We ran GGA-PBEsol on Ta2Re2W3 [Cm] and found that its volume per atom is 16 A^3/atom. We ran GGA-PBEsol on HfAs [Cmcm] and found that its volume per atom is 19 A^3/atom. When Pb5SSe4 [Immm] is calculated with GFN1-xTB (tight binding), the volume per atom is 25 A^3/atom. When AsSBr [P21/m] is calculated with HSE06+D3, the volume per atom is 26 A^3/atom. When Nb4NiAs [P4/mcc] is calculated with r²SCAN, the volume per atom is 16 A^3/atom. When Na2Lu2SO3 [C2] is calculated with GGA-PBEsol (remark: doubtful: the cell's symmetry or starting geometry may have kept it from a lower structure), the volume per atom is 15 A^3/atom. When Pt4Ti3PdSi2Ge2 [I4mm] is calculated with PET-OMat-S (machine-learned potential), the volume per atom is 16 A^3/atom. We ran B3PW91 on sodium oxide [P-3m1] and found that its volume per atom is 21 A^3/atom. As measured, Na2O (Fm-3m) has a volume of 14.25 Å³/atom (diffraction). When MgAgPdZn [Pmmm] is calculated with r²SCAN, the volume per atom is 16 A^3/atom. When Au3TaSe2S2 [Cmm2] is calculated with r²SCAN, the volume per atom is 27 A^3/atom. We ran vdW-DF3-opt2 on Cd2SiGePAs3 [P1] and found that its volume per atom is 24 A^3/atom. We ran r²SCAN on Mg4Pt2GaSi [P-6m2] and found that its volume per atom is 17 A^3/atom. We ran WC on Y3PbC [Pm-3m] and found that its volume per atom is 23 A^3/atom. When pyrite-type palladium pernitride is calculated with r²SCAN, the volume per atom is 11 A^3/atom. We ran MACE-MPA-0 (machine-learned potential) on Ru4Co4Au [I4/mmm] and found that its volume per atom is 13 A^3/atom. We ran rVV10 on TaMoS4 [Pc] and found that its volume per atom is 19 A^3/atom. When Zr2CoPd3Ge3 [Amm2] is calculated with HSE12s, the volume per atom is 16 A^3/atom. We ran GGA-PBEsol on LuWN3 [R3c] and found that its volume per atom is 12 A^3/atom. When Mg4Ag5Bi [P4/mmm] is calculated with PET-OMat-S (machine-learned potential), the volume per atom is 20 A^3/atom. We ran PET-OMat-S+D3(BJ) (machine-learned potential) on Pt4I3Br9 [P1] and found that its volume per atom is 28 A^3/atom. We ran r²SCAN on MoPd8 [I4/mmm] and found that its volume per atom is 15 A^3/atom. When Pt3In [P63/mmc] is calculated with GGA-PBEsol, the volume per atom is 16 A^3/atom. Measurements on Pt3In (Pm-3m) find a volume of 15.86 Å³/atom (diffraction). When Sc3Te4 [C2/m] is calculated with GGA-PBEsol, the volume per atom is 28 A^3/atom. When CdHg4S4Se [Imm2] is calculated with r²SCAN, the volume per atom is 27 A^3/atom.